DFT results

Task: estimate the DFT-PBEsol result for the point defect Al_Ni^0 in monoclinic Ni2Al5 intermetallic [C2/m] (28-atom simulation cell).
Answer: mean outward relaxation of the nearest neighbours around the defect 0.029 angstrom and largest displacement of a host atom 0.325 angstrom

Task: estimate the DFT (LDA) result for the (100) surface of β-Sn [I41/amd] (14.8 Å film) (remark: doubtful: the k-mesh, or the interpolation on it, may be too coarse).
Answer: mean density of states in a window of roughly ±0.2 eV centred on E_F 0.573 states/eV per atom

Q: What does DFT-PBEsol give for the (11-20) surface plane of trigonal ordered Si0.5Ge0.25Sn0.25 [P3m1] (4.1 Å layer with hydrogen surface passivation)?
A: The surface energy referenced to the bulk and molecular H2 is 0.236 J/m².

Task: estimate the DFT-PBEsol result for rhombohedral MnCo3 intermetallic [R-3m].
Answer: magnetic moment per atom 2.0 μB per atom
In experiments on Co0.75Mn0.25 (alloy, Fm-3m), the saturation moment per atom is 0.5 μB (magnetisation).

Task: estimate the DFT-PBEsol result for the (10-10) surface of PbSi5C6 [P31m] (9.6 Å film) (remark: doubtful: it includes the strain energy of another functional's geometry).
Answer: E_surf 2.5 J/m²

Task: estimate the DFT-PBEsol result for rhombohedral Ba2PCl [R-3m].
Answer: computed widest gap in the density of states around E_F 1.032 eV and computed energy gap between occupied and unoccupied states 1.032 eV

Task: estimate the r2SCAN+rVV10 result for the point defect V_N^0 (site 1 of 4) in orthorhombic Sc2InAlN4 (scandium indium aluminum nitride) [Pmm2] (32-atom cell, chemical potentials of the pure elements) (remark: doubtful: it includes the strain energy of another functional's geometry).
Answer: defect formation energy 3.2 eV

Q: What does rVV10 give for SnGeS2 [Pmc21]?
A: The lattice parameter a is 3.890 angstrom, the b lattice parameter is 4.444 angstrom, the c-axis lattice parameter is 11.12 angstrom, the crystal density is 4.411 g cm⁻³, the nearest-neighbor distance averaged over all atoms is 2.524 angstrom and the mean spacing of neighbouring layers is 5.563 angstrom.

Task: estimate the PET-OMat-S+D3(BJ) (machine-learned potential) result for monoclinic WMoSe2Te2 [Pm] (remark: without LO-TO splitting).
Answer: ω_max(Γ) 312 1/cm

Task: estimate the DFT-r2SCAN result for the (010) surface plane of orthorhombic In2GaAs2Sb [Imm2] (6.4 Å thin film).
Answer: E_surf 0.6 J/m²

Task: estimate the DFT (LDA) result for the (010) surface of GeSi4C [Cm] (7.2 Å film).
Answer: VBM depth below vacuum 5.1 eV

Task: estimate the DFT-PBE result for the point defect Sn_Ge^0 (site 1 of 2) in orthorhombic SnGe2SiO8 [Cmm2] (24-atom simulation cell).
Answer: mean outward relaxation of the nearest neighbours around the defect 0.094 angstrom and largest displacement of a host atom 0.122 angstrom

Q: What does SevenNet-l3i5 (machine-learned potential) give for the (010) surface plane of orthorhombic SnGeSi4 [Imm2] (8.0 Å layer with hydrogen surface passivation)?
A: The surface energy referenced to the bulk and molecular H2 is 0.268 J/m².

Q: What does vdW-DF-cx give for the (001) surface of Ruddlesden-Popper Ba2SnO4 [I4/mmm] (13.3 Å film)?
A: The E_surf is 0.7 J/m².

Task: estimate the DFT-PBE result for cubic PdTe2 (palladium telluride) [Pa-3].
Answer: lattice parameter a 6.687 angstrom, crystal density 8.034 g cm⁻³, nearest-neighbor distance averaged over all atoms 2.765 angstrom and Te–neighbour distance averaged over the 4 closest atoms 2.818 angstrom
As measured, PdTe2 (CdI2 type, P-3m1) has a density of 8.29 g/cm³ (polycrystal).

Q: What does DFT-PBEsol give for the point defect V_Si^0 (site 2 of 4) in trigonal TaSi4C5 [P3m1] (40-atom cell, chemical potentials of the pure elements)?
A: The defect formation energy is 5.5 eV.